Within DFT-LDA, GeBiSbTe4 (R-3m) is found to have an atomic volume of 30 Å^3/atom.
Within PET-OMat-S (machine-learned potential), MnFeCoNi9 (Amm2) is found to have a formation energy from the elements of -0.1 eV per atom.
Mn2BiCl (P-6m2) was studied in PBE+U, where its largest local spin magnetic moment μ_spin equals 4.519 μ_B.
Within r²SCAN, Ca2ZrSnO6 (P4/mmm) (under 10 GPa pressure) is found to have a computed VBM–CBM gap of 4.0 eV.
Mn4Sn2O9F2 (C2/m) was studied in PBE+U, where its atomic volume equals 12 Å^3/atom.
Within WC, Ba2ZrSnO6 (P4/mmm) is found to have a direction-averaged hole mass mh (harmonic mean) of 1.344 mₑ.
CuSnO2 (P4mm) (-1.2% biaxial strain in the (001) plane) was studied in rev-vdW-DF2, where its atomic volume equals 16 Å^3/atom.
Within MACE-MPA-0 (machine-learned potential), SbO2Br (P4/mmm) is found to have a lowest optical-branch frequency at the BZ center (negative for an imaginary mode) of -123.9 1/cm.
In3P2Sb (Imm2) was studied in MACE-MPA-0 (machine-learned potential) (remark: without LO-TO splitting), where its highest optical phonon frequency at Γ equals 309 1/cm. In the lab, In3P2Sb (alloy, F-43m) shows a highest zone-centre phonon of 295 cm⁻¹ (film, room-temperature Raman scattering).
ordered Hf0.8Zr0.2N (R-3m) was studied in PET-MAD-S 1.6 (machine-learned potential) (remark: without LO-TO splitting), where its highest optical phonon frequency at Γ equals 523 1/cm.
Within PBE+D3, ordered In0.5Al1.5O3 (R3) (remark: doubtful: it includes the strain energy of another functional's geometry) is found to have a formation energy from the elements of -2.7 eV per atom.
Within PBEsol+D3, a freestanding sheet of As2Se3 (same cell size and shape as As2S3) is found to have a computed VBM–CBM gap of 1.1 eV.
bcc Ta was studied in GGA-PBEsol, where its elastic modulus C44 equals 75.01 GPa, its Poisson's ratio (Voigt–Reuss–Hill average) equals 0.355 and its longitudinal wave velocity of the polycrystalline aggregate equals 4.188 km s⁻¹. When it is measured, the C44 is 82.5 GPa (bcc, 298 K), the Poisson's ratio is 0.35 (bcc, soft annealed) and the longitudinal speed of sound is 4162 m/s, or 4.162 km/s (isotropic, derived from tabulated elastic moduli).
Within HSE, wurtzite GaN (P6_3mc) is found to have a computed VBM–CBM gap of 3.2 eV. As measured, it has a band gap of 3.36 eV (300 K, direct).
Mg4SiGe (P4/mmm) was studied in SevenNet-l3i5 (machine-learned potential), where its bulk modulus B0 equals 56 GPa.
Within HSE, ordered Mg0.75Zn0.25O (Pm-3m) is found to have a computed Eg (direct) of 5.241 eV.
Within r²SCAN, MoCo2B4 (Immm) (+3% biaxial strain parallel to (010)) is found to have a N(E) within ~0.2 eV of EF of 0.264 states/eV per atom.
AlTaO4 (I-4m2) was studied in AM05, where its atomic volume equals 12 Å^3/atom. In experiments on AlTaO4 (C2/m), the volume is 11.73 Å³/atom (diffraction).
Within GGA-PBEsol, In4Ga2As3Sb3 (Amm2) (under 6 GPa pressure) is found to have an atomic volume of 22 Å^3/atom.
Within GGA-PBEsol, a freestanding sheet of LiBiBr4 is found to have an electron affinity χ of 4.5 eV.
Within GGA-PBE, In2BAs3 (P3m1) is found to have an elastic Debye temperature θD of 249.1 K.
Within PBE+D3(BJ), TiReS3Se (P3m1) is found to have a net magnetization of 0.1 μB/atom.
ZnAl2SiO6 (P-6m2) (at 3 GPa) was studied in GGA-PBE, where its atomic volume equals 10 Å^3/atom.
hcp Y (P6_3/mmc) (under 8 GPa pressure) was studied in DFT-LDA, where its N(E) within ~0.2 eV of EF equals 1.586 states/eV per atom, its mean carrier speed at the Fermi energy equals 2.955 10⁵ m/s, its directionally averaged bare plasma frequency equals 5.218 eV, its intraband plasma frequency ωp (E ∥ ab) equals 4.603 eV, its free-carrier plasma energy in the c direction equals 6.269 eV and its orientation-averaged ρλ product equals 7.746 10⁻¹⁶ Ω m².
SnPtS4 (C2/m) (-2% biaxial strain parallel to (100)) was studied in PBE+D3(BJ), where its atomic volume equals 20 Å^3/atom.
Within GGA-PBE, CuPt-ordered GaP0.5As0.5 (remark: doubtful) is found to have an ε∞ (isotropic average) of 12.73 and a long-wavelength refractive index n∞ averaged over polarisation directions of 3.568.
Mn3VGeO7 (P6_3) was studied in PBE+U, where its formation energy from the elements equals -2.2 eV per atom.
Within EAM (force field), NiAg2Al5 (Pmm2) (+2.4% biaxial strain parallel to (001)) (remark: doubtful: it relaxed to a cell whose proportions differ from the given one's by over 8%) is found to have an atomic volume of 16 Å^3/atom.
WReS2Se2 (Pm) was studied in r2SCAN+D3(BJ), where its atomic volume equals 19 Å^3/atom.
zinc-blende ZnO (-1.5% biaxial strain parallel to (111)) was studied in r²SCAN, where its direction-averaged hole mass mh (harmonic mean) equals 0.547 mₑ, its strain energy equals 4.516 meV/atom and its avg. in-plane stress (+ = tension) equals -3.832 GPa. In experiments on unstrained ZnO (wurtzite, P63mc), the hole mass is 0.59 m_e (single value).
zircon-type LuVO4 (I41/amd) (+1.5% uniaxial strain along [001]) was studied in GGA-PBE, where its direction-averaged hole mass mh (harmonic mean) equals 5.112 mₑ, its strain energy equals 2.100 meV/atom and its longitudinal stress in uniaxial tension (+) or compression (−) equals 3.359 GPa.
Within vdW-DF-C09, CaCdZnS3 (P3m1) (-2% biaxial strain in the (0001) plane) is found to have an atomic volume of 24 Å^3/atom.